crystal & symmetry & system & measured & method & remark & result \\
\hline
Cu2SnS3 & Cc & at 3 GPa & - & PBEsol & - & maximum distance from Sn to its first-shell neighbors 2.493 Å; relative volume change -3.439 % \\
Rb2K2BeAs2 & R-3m, #166 & - & - & HSE06 & - & formation energy from the elements -0.46 eV/atom \\
InGa2S2Se & Cm, #8 & - & - & r²SCAN+D3(BJ) & - & mass density 4.436 g/cc; average nearest-neighbor distance ⟨dNN⟩ 2.399 Å; a-axis lattice constant 17.05 Å; b 3.710 Å; cell length c 9.717 Å; conventional unit cell angle β 104.5 deg \\
Mg2GeO4 & Imma, #74 & -1% uniaxial strain along [001] & unstrained Mg2GeO4 (Fd-3m): volume 10.01 Å³/atom (diffraction) & r²SCAN & - & V/N 10.2 Å3/atom \\
pyrite-type SiO2 & Pa-3 & at 6 GPa & SiO2 (rutile (stishovite), P42/mnm) at ambient pressure: highest zone-centre phonon 967 cm⁻¹ (Raman scattering) & non-SCC DFTB (tight binding) & without LO-TO splitting & maximum zone-center phonon frequency (no LO-TO splitting) 911 cm⁻¹ \\
VIr2Rh & P4/mmm & -2% biaxial strain in the (110) plane & - & BEEF-vdW & without LO-TO splitting & maximum zone-center phonon frequency (no LO-TO splitting) 234 cm⁻¹ \\
MoSiGe & P3212, #153 & - & - & PET-OMat-S+D3(BJ) (machine-learned potential) & - & lowest q = 0 optical phonon frequency ν_opt (minus sign if imaginary) 147.2 cm⁻¹ \\
In3Al2P5 & R3m & - & - & PET-OMat-S (machine-learned potential) & - & formation energy from the elements -0.36 eV/atom \\
ordered Ta0.5Nb0.5Pt & C2/m, #12 & +2.4% biaxial strain in the (001) plane, other dimensions held & - & BEEF-vdW & - & DOS near EF (about ±0.2 eV) 0.949 states/eV per atom; strain energy per atom 29.27 meV per atom; ⟨σ∥⟩ (tension positive) 11.15 GPa \\
Cu2SnO2 & C2/c, #15 & - & - & r²SCAN+rVV10 & - & V/N 13.5 Å3/atom \\
Pd3Cu5 & Cmmm, #65 & +2.4% uniaxial strain along [001], other dimensions held & - & r²SCAN & - & average nearest-neighbor distance ⟨dNN⟩ 2.572 Å; minimum first-shell coordination distance d_min of Pd 2.552 Å; maximum distance from Pd to its first-shell neighbors 2.799 Å \\
NbW4Mo & C2/m, #12 & at 6 GPa & - & r²SCAN & - & a-axis lattice constant 9.484 Å; b 4.478 Å; cell length c 5.467 Å; mass density 16.17 g/cc; average nearest-neighbor distance ⟨dNN⟩ 2.729 Å; minimum first-shell coordination distance d_min of Nb 2.733 Å \\
ordered In0.2Ga0.8P0.2As0.8 & R3m, #160 & +1.5% biaxial strain in the (0001) plane & - & PBEsol & - & strain energy per atom 4.684 meV per atom; ⟨σ∥⟩ (tension positive) 2.101 GPa \\
KAlO2 & I-42d, #122 & - & KAlO2 (Pbca): volume 14.35 Å³/atom (300 K, diffraction) & r²SCAN & - & V/N 14.4 Å3/atom \\
rock-salt SrSe & Fm-3m, #225 & -2.4% biaxial strain in the (001) plane & unstrained SrSe (NaCl type, Fm-3m): smallest direct gap 4.47 eV (single crystal, 2 K, direct gap at X point) & PBEsol & - & calculated direct gap Eg,dir 2.481 eV \\
V2PdGa & P4/mmm, #123 & - & - & WC & - & DOS near EF (about ±0.2 eV) 0.941 states/eV per atom; average band velocity magnitude at EF 3.289 10⁵ m/s \\
GeC & P42/mnm, #136 & - & - & r²SCAN & - & V/N 12.5 Å3/atom \\
AgCuSb & P4/nmm, #129 & - & - & HSE12 & - & calculated band gap 0.00 eV \\
ZrSi2-type HfSi2 & - & - & - & LDA & - & DOS near EF (about ±0.2 eV) 0.226 states/eV per atom \\
Ba5AsP7 & Cm, #8 & - & - & r²SCAN & - & formation energy from the elements -1.02 eV/atom \\
CrMoSi4C6 & P3m1 & - & - & HSE06 & - & DOS near EF (about ±0.4 eV) 0.132 states/eV per atom; electron spin polarization in an energy window around EF 23.28 %; maximum spin magnetic moment on a single atom 2.134 μB \\
Na5PS & P4/mmm, #123 & - & - & SOGGA & doubtful & static dielectric constant κ 15.3 \\
Tl2MnSnS4 & I-42m, #121 & - & - & r²SCAN & - & V/N 25.5 Å3/atom \\
K2Pb2Se3 & C2/m, #12 & - & - & PET-OMat-S (machine-learned potential) & - & lowest q = 0 optical phonon frequency ν_opt (minus sign if imaginary) 28.69 cm⁻¹ \\
Heusler ScPd2Sn & Fm-3m & - & - & LDA & - & DOS near EF (about ±0.2 eV) 0.492 states/eV per atom; average band velocity magnitude at EF 4.925 10⁵ m/s \\
Pt2Ag3Au3 & Fmmm, #69 & - & - & HSE12 & doubtful: the cell and its end members may not have kept one structure & ΔH_mix relative to PtAg3 (Pm-3m) and PtAu3 (Pm-3m) -36.11 meV per atom \\
In4Al2N5Sb & P3m1, #156 & - & - & PBEsol & - & calculated band gap 0.00 eV \\
ordered Ca2CdSb0.5As0.5Bi & Cm, #8 & - & - & PET-MAD-S 1.6 (machine-learned potential) & without LO-TO splitting & maximum zone-center phonon frequency (no LO-TO splitting) 237 cm⁻¹ \\
GaTaO4 & Cmmm, #65 & +2% uniaxial strain along [100] & - & rSCAN & - & V/N 11.1 Å3/atom \\
SnSi2 & I41/amd, #141 & +0.8% biaxial strain in the (110) plane & - & GFN1-xTB (tight binding) & - & V/N 25.2 Å3/atom \\
Ba2AlGa3O8 & P1 & - & - & PBEsol & - & CBM effective mass 0.39 mₑ \\
Sr2HfSnO6 & C2/m, #12 & - & - & PBEsol & - & static dielectric constant κ 23.7 \\